tetragonal ordered AlP₀.₈Sb₀.₂ (space group I-4, No. 82) was studied in HSE06, where its length of lattice vector a equals 8.857 angstrom, its lattice constant c equals 5.610 angstrom, its ρ equals 2.872 g/cm3, its mean distance to the closest neighbouring atom equals 2.400 angstrom and its smallest interatomic separation equals 2.374 angstrom.
Silicon on the carbon site (Si_C) in hexagonal Hf₂ZnC (space group P6₃/mmc, No. 194) (on 1 of 8 sublattice sites) was studied in r2SCAN, where its length of lattice vector a equals 3.302 angstrom, its lattice constant c equals 14.22 angstrom, its mean dopant–neighbour distance over the 6 closest atoms equals 2.460 angstrom and its ΔV_atom/V_atom equals 2.914 %.
orthorhombic SrPtH₄ (space group Immm, No. 71) was studied in r2SCAN, where its length of lattice vector a equals 4.240 angstrom, its unit-cell parameter b equals 4.934 angstrom and its lattice constant c equals 7.074 angstrom.
tetragonal Fe₁₃Co₃ (space group P4/mmm, No. 123) was studied in r2SCAN, where its length of lattice vector a equals 5.695 angstrom and its lattice constant c equals 5.696 angstrom.
Gold on the platinum site (Au_Pt) in cubic Hf₆PtSn (space group Pm-3, No. 200) (on 1 of 4 sublattice sites) was studied in r2SCAN, where its length of lattice vector a equals 5.479 angstrom, its mean dopant–neighbour distance over the 12 closest atoms equals 3.083 angstrom and its ΔV_atom/V_atom equals 0.439 %.
Within r2SCAN+D3(BJ), selenium on the arsenic site (Se_As) in monoclinic TeAsI (space group C2/m, No. 12) (on 1 of 12 sublattice sites) is found to have a length of lattice vector a of 13.80 angstrom, a unit-cell parameter b of 4.106 angstrom, a lattice constant c of 9.001 angstrom, a mean dopant–neighbour distance over the 5 closest atoms of 2.926 angstrom and a ΔV_atom/V_atom of -0.297 %.
Within r2SCAN, bismuth on the tellurium site (Bi_Te) in rhombohedral RbScTe₂ (space group R-3m, No. 166) (on 1 of 14 sublattice sites) is found to have a length of lattice vector a of 4.308 angstrom, a lattice constant c of 25.63 angstrom and a ΔV_atom/V_atom of -0.012 %.
Within r2SCAN, tin on the aluminum site (Sn_Al) in orthorhombic InAlPAs (space group I2₁2₁2₁, No. 24) (on 1 of 8 sublattice sites) is found to have a length of lattice vector a of 5.842 angstrom, a unit-cell parameter b of 5.843 angstrom, a lattice constant c of 11.54 angstrom, a mean dopant–neighbour distance over the 4 closest atoms of 2.609 angstrom and a ΔV_atom/V_atom of 1.991 %.
Within PBEsol, TiWCo4Ni2 (space group Pmm2) is found to have a length of lattice vector a of 3.538 angstrom, a unit-cell parameter b of 3.595 angstrom, a lattice constant c of 7.050 angstrom, a ρ of 10.83 g/cm3, a mean distance to the closest neighbouring atom of 2.483 angstrom and an average distance from W to its 12 nearest neighbors of 2.502 angstrom.
Aluminum on the indium site (Al_In) (site 1 of 4) in orthorhombic In₄Ga₃Sb₇ (space group Imm2, No. 44) (on 1 of 8 sublattice sites) was studied in r2SCAN, where its length of lattice vector a equals 4.488 angstrom, its unit-cell parameter b equals 4.488 angstrom, its lattice constant c equals 44.48 angstrom, its mean dopant–neighbour distance over the 4 closest atoms equals 2.686 angstrom and its ΔV_atom/V_atom equals -1.334 %.
Within r2SCAN, titanium on the platinum site (Ti_Pt) in L12 Pt₃Al (8.33% Ti doping) is found to have a length of lattice vector a of 3.900 angstrom, a mean dopant–neighbour distance over the 12 closest atoms of 2.760 angstrom and a ΔV_atom/V_atom of 0.709 %.
Within r2SCAN, tetragonal Ni₃CuAl₂ (space group P4/mmm, No. 123) is found to have a length of lattice vector a of 2.892 angstrom and a lattice constant c of 8.195 angstrom.
trigonal WMoAl₂N₄ (space group P3m1, No. 156) was studied in r2SCAN, where its length of lattice vector a equals 3.025 angstrom, its lattice constant c equals 11.23 angstrom, its ρ equals 7.274 g/cm3, its mean distance to the closest neighbouring atom equals 1.900 angstrom and its smallest interatomic separation equals 1.845 angstrom.
Sulfur on the phosphorus site (S_P) (site 2 of 5) in monoclinic In₆P₅As (space group Pm, No. 6) (on 1 of 10 sublattice sites) was studied in r2SCAN, where its length of lattice vector a equals 7.321 angstrom, its unit-cell parameter b equals 4.222 angstrom, its lattice constant c equals 10.31 angstrom, its mean dopant–neighbour distance over the 4 closest atoms equals 2.651 angstrom and its ΔV_atom/V_atom equals 1.425 %.
Within r2SCAN, copper on the silicon site (Cu_Si) in thortveitite-type Sc₂Si₂O₇ (25% Cu doping) is found to have a length of lattice vector a of 6.504 angstrom, a unit-cell parameter b of 8.590 angstrom, a lattice constant c of 4.772 angstrom, a mean dopant–neighbour distance over the 4 closest atoms of 1.814 angstrom and a ΔV_atom/V_atom of 2.352 %.
hexagonal SrAuSn (space group P-6m2, No. 187) was studied in r2SCAN, where its length of lattice vector a equals 4.826 angstrom, its lattice constant c equals 4.057 angstrom, its ρ equals 8.182 g/cm3, its mean distance to the closest neighbouring atom equals 3.007 angstrom and its average distance from Au to its 3 nearest neighbors equals 2.786 angstrom.
Within r2SCAN, silicon on the oxygen site (Si_O) in tetragonal Bi₂O₂Se (space group I4/mmm, No. 139) (on 1 of 10 sublattice sites) is found to have a length of lattice vector a of 4.019 angstrom, a lattice constant c of 12.37 angstrom, a mean dopant–neighbour distance over the 4 closest atoms of 2.693 angstrom and a ΔV_atom/V_atom of 7.267 %.
Within PBEsol, tetragonal Sr₄BiP₂ (space group I-42d, No. 122) is found to have a length of lattice vector a of 9.490 angstrom and a lattice constant c of 9.378 angstrom.
Within r2SCAN, CsK2Br3 (space group I4/mmm) is found to have a length of lattice vector a of 4.900 angstrom, a lattice constant c of 20.54 angstrom, a ρ of 3.035 g/cm3, a mean distance to the closest neighbouring atom of 3.324 angstrom and an average distance from Br to its 6 nearest neighbors of 3.452 angstrom.
Within r2SCAN+D3(BJ), monoclinic WMoS₂Te₂ (space group Pm, No. 6) is found to have a length of lattice vector a of 5.805 angstrom, a unit-cell parameter b of 3.350 angstrom, a lattice constant c of 6.857 angstrom, a ρ of 7.777 g/cm3, a mean distance to the closest neighbouring atom of 2.513 angstrom and a conventional unit-cell parameter β of 106.4 deg.
Gold on the silver site (Au_Ag) in orthorhombic AgCu₇ (space group Cmmm, No. 65) (on 1 of 4 sublattice sites) was studied in r2SCAN, where its length of lattice vector a equals 5.204 angstrom, its unit-cell parameter b equals 10.39 angstrom, its lattice constant c equals 3.615 angstrom, its mean dopant–neighbour distance over the 12 closest atoms equals 2.626 angstrom and its ΔV_atom/V_atom equals 0.147 %.
Within r2SCAN, zinc on the gallium site (Zn_Ga) (12-fold site) in tetragonal CaPtGa₅ (space group P4/mmm, No. 123) (on 1 of 20 sublattice sites) is found to have a length of lattice vector a of 4.366 angstrom, a lattice constant c of 6.797 angstrom, a mean dopant–neighbour distance over the 12 closest atoms of 2.991 angstrom and a ΔV_atom/V_atom of -0.320 %.
tetragonal Ti₃Ru₄Al (space group I4/mmm, No. 139) was studied in r2SCAN, where its length of lattice vector a equals 4.304 angstrom, its lattice constant c equals 12.19 angstrom, its ρ equals 8.457 g/cm3, its mean distance to the closest neighbouring atom equals 2.615 angstrom and its smallest interatomic separation equals 2.606 angstrom.
Rhodium on the germanium site (Rh_Ge) (site 2 of 2) in α-Ge₃N₄ (on 1 of 12 sublattice sites) was studied in HSE06, where its length of lattice vector a equals 8.287 angstrom, its lattice constant c equals 5.923 angstrom, its mean dopant–neighbour distance over the 4 closest atoms equals 1.924 angstrom and its ΔV_atom/V_atom equals 1.473 %.
Within r2SCAN, silicon on the nitrogen site (Si_N) (6-fold site) in orthorhombic LaTaN₂O (space group Fmm2, No. 42) (on 1 of 16 sublattice sites) is found to have a length of lattice vector a of 7.969 angstrom, a unit-cell parameter b of 8.373 angstrom, a lattice constant c of 8.204 angstrom, a mean dopant–neighbour distance over the 2 closest atoms of 2.375 angstrom and a ΔV_atom/V_atom of 3.475 %.
LaCrO4 (space group P21/c) was studied in r2SCAN, where its length of lattice vector a equals 6.683 angstrom, its unit-cell parameter b equals 7.223 angstrom, its lattice constant c equals 8.348 angstrom and its conventional unit-cell parameter β equals 125.2 deg. In the lab, it shows b = 7.235 Å (powder, X-ray Rietveld refinement, on the paper's own axes).
Within r2SCAN, monoclinic Ti₅Nb₂ (space group C2/c, No. 15) is found to have a length of lattice vector a of 17.00 angstrom, a unit-cell parameter b of 5.313 angstrom, a lattice constant c of 5.448 angstrom, a ρ of 5.750 g/cm3, a mean distance to the closest neighbouring atom of 2.764 angstrom and a conventional unit-cell parameter β of 93.65 deg.
Molybdenum on the iron site (Mo_Fe) (8-fold site) in tetragonal Ti₃VFe₄ (space group P4/mmm, No. 123) (on 1 of 16 sublattice sites) was studied in r2SCAN (remark: doubtful), where its length of lattice vector a equals 2.992 angstrom, its lattice constant c equals 12.03 angstrom, its mean dopant–neighbour distance over the 8 closest atoms equals 2.628 angstrom and its ΔV_atom/V_atom equals 1.093 %.
Within r2SCAN, cubic Nb₆RuAu (space group Pm-3, No. 200) is found to have a length of lattice vector a of 5.179 angstrom.
RaSrHfSnO6 (space group F-43m) was studied in r2SCAN, where its length of lattice vector a equals 8.283 angstrom.
Gold on the magnesium site (Au_Mg) (site 3 of 3) in orthorhombic ordered MgS₀.₂₅Te₀.₇₅ (space group Pmn2₁, No. 31) (on 1 of 16 sublattice sites) was studied in HSE06, where its length of lattice vector a equals 8.884 angstrom, its unit-cell parameter b equals 7.713 angstrom, its lattice constant c equals 7.115 angstrom, its mean dopant–neighbour distance over the 4 closest atoms equals 2.701 angstrom and its ΔV_atom/V_atom equals -0.385 %.
Within r2SCAN, orthorhombic Sr₂GeO₄ (space group Fddd, No. 70) is found to have a length of lattice vector a of 6.575 angstrom, a unit-cell parameter b of 10.46 angstrom and a lattice constant c of 13.05 angstrom.